Computed values

Calculations on KCdSb in P4/nmm with PBEsol yield a volume of 31.1 Å³/atom.
Calculations on InAl2P3 in I-4m2 with PBEsol yield a volume of 22.0 Å³/atom.
With LDA, we obtain for rock-salt LuN a volume of 12.7 Å³/atom. In experiments on it, the volume is 13.53 Å³/atom (diffraction).
Calculations on diamond-cubic Ge (pressure: 4 GPa) with Tersoff (force field) yield a volume of 21.6 Å³/atom. Measurements on Ge (Fd-3m) at ambient pressure find a volume of 22.63 Å³/atom (diffraction).
With PBEsol, we obtain for BaCu$_2$S$_2$ in I4/mmm (biaxial ε$_∥$ = +3%, (001) plane) a volume of 18.9 Å³/atom. In experiments on unstrained BaCu2S2 (Pnma), the volume is 19.67 Å³/atom (diffraction).
With PBEsol, we obtain for CSi7 in R3m a volume of 17.5 Å³/atom.
With LDA, we obtain for 2H-ScCuO2 in P63/mmc a volume of 12.1 Å³/atom. In experiments on it, the volume is 12.78 Å³/atom (11 K, diffraction).
With MACE-MPA-0 (machine-learned potential), we obtain for hexagonal close-packed Y (pressure: 4.5 GPa) a volume of 29.6 Å³/atom. In experiments on Y (P63/mmc) at ambient pressure, the volume is 33.79 Å³/atom (diffraction).
With r²SCAN+D3(BJ), we obtain for rock-salt KCl in Fm-3m a volume of 30.2 Å³/atom. In experiments on it, the volume is 31.15 Å³/atom (diffraction).
With AM05, we obtain for β1-Ni$_3$Si (pressure: 6 GPa) a volume of 10.1 Å³/atom.
With PBEsol, we obtain for Hf$_4$CN$_3$ in Pm-3m a volume of 11.6 Å³/atom.
Calculations on BAlPSb in P3m1 with PBEsol yield a volume of 19.3 Å³/atom.
Calculations on tetragonal PbTiO$_3$ (pressure: 15 GPa) with LDA yield a volume of 11.1 Å³/atom. When PbTiO3 (P4mm) at ambient pressure is measured, the volume is 12.68 Å³/atom (298 K, diffraction).
Calculations on WC-type MoP (pressure: 6 GPa) with PBE yield a volume of 14.2 Å³/atom. Experiment gives MoP (P-6m2) at ambient pressure a volume of 14.35 Å³/atom (diffraction).
Calculations on B2 AgCd (+1.2% axial strain in the [111] direction) with PET-OMAD-S (machine-learned potential) yield a volume of 18.2 Å³/atom. In experiments on unstrained AgCd (Pm-3m), the volume is 18.46 Å³/atom (diffraction).
Calculations on B1 ScAs with PBE yield a volume of 20.6 Å³/atom. Measurements on it find a volume of 20.39 Å³/atom (diffraction).
Calculations on TiTaCu$_2$ in Pmmm with revPBE yield a volume of 14.9 Å³/atom.
With PBEsol, we obtain for GaAl$_2$N$_3$ in I4/mmm (biaxial ε$_∥$ = -2.25%, (100) plane) a volume of 8.4 Å³/atom.
Calculations on NaCl-type SrS with PBE+D3(BJ) yield a volume of 26.9 Å³/atom. Experiment gives it a volume of 27.14 Å³/atom (diffraction).
Calculations on ordered Cd$_{0.5}$Hg$_{0.5}$S in P-4m2 with PBEsol yield a volume of 25.2 Å³/atom.
With LDA, we obtain for AlB3N4 in P-43m a volume of 6.8 Å³/atom.
Calculations on In$_3$P$_2$As in I-4m2 with PBEsol yield a volume of 26.3 Å³/atom.
Calculations on BaCd in R-3m with PBEsol yield a volume of 35.7 Å³/atom.
Calculations on HfMoC in P3m1 with revPBE yield a volume of 14.4 Å³/atom.
With EAM (force field), we obtain for Al$_2$Cu in Immm a volume of 15.3 Å³/atom. Measurements on Al2Cu (I4/mcm) find a volume of 14.96 Å³/atom (diffraction).
Calculations on NbN in Fm-3m with r2SCAN yield a volume of 10.7 Å³/atom. As measured, it has a volume of 10.57 Å³/atom (diffraction).
Calculations on fluorite-type NiSi$_2$ (pressure: 4 GPa) with LDA yield a volume of 12.5 Å³/atom. Experiment gives NiSi2 (Fm-3m) at ambient pressure a volume of 13.17 Å³/atom (diffraction).
Calculations on AlBN$_2$ in R3m (biaxial ε$_∥$ = +3%, (0001) plane) with PBEsol yield a volume of 8.6 Å³/atom.
With r2SCAN, we obtain for TiMoN2 in Imm2 (-0.8% biaxial strain in the (001) plane) a volume of 9.7 Å³/atom.
With PBEsol, we obtain for ordered CdS$_{0.5}$Se$_{0.5}$ in P-4m2 a volume of 26.5 Å³/atom.
Calculations on CuAu-I Ga$_{0.5}$Al$_{0.5}$As with GFN1-xTB (tight binding) yield a volume of 22.8 Å³/atom.
Calculations on AgAl$_3$ in P-3m1 with r2SCAN yield a volume of 16.3 Å³/atom.